Computed values

According to WC, Cd2Mg2S4SeTeZn2 (space group Cm) (2/2 superlattice) (remark: doubtful: it includes the strain energy of another functional's geometry) has an enthalpy of formation of -0.87 eV per atom. According to SOGGA, AuIn2 (space group P63/mmc) (remark: doubtful: it includes the strain energy of another functional's geometry) has an enthalpy of formation of -0.08 eV per atom. Experiment gives AuIn2 (Fm-3m) a formation enthalpy of -18 kcal/mol (298.15 K). At the MS-B86bl level, GaIr (space group Pnma) (remark: doubtful: it includes the strain energy of another functional's geometry) shows an enthalpy of formation of -0.28 eV per atom. In experiments on GaIr (Pm-3m), the formation enthalpy is -86.6 kJ/mol, or -0.449 eV per atom (give or take 0.019, by direct synthesis calorimetry). At the PET-OMat-S (machine-learned potential) level, MnNi3Pt4 (space group I4/mmm) shows a volume per atom of 13.6 Å³/atom. According to PBEsol+D3(BJ), a sheet of GaAlSeS (two layers, parallel, Se over S) has an adhesion energy between the two layers of 0.298 J m⁻². At the DFT-r2SCAN level, Ta5Nb5Mn2 (space group Pmmm) (1 + 1 superlattice) shows a volume per atom of 16.8 Å³/atom. According to DFT-HSE06, SiGe (space group P21) (4 + 4 superlattice) has a mass density of 4.330 g/cm³, a mean nearest-neighbour (NN) spacing of 2.407 Å, a length of lattice vector a of 5.782 Å, a lattice parameter b of 5.781 Å, a unit cell dimension c of 13.86 Å and a conventional-cell β of 90.01 °. According to PET-OMat-S (machine-learned potential), ordered Mg0.5Cd0.5Y3Al2 (space group P4/mmm) (1/1 superlattice) has a bulk modulus K of 57 GPa.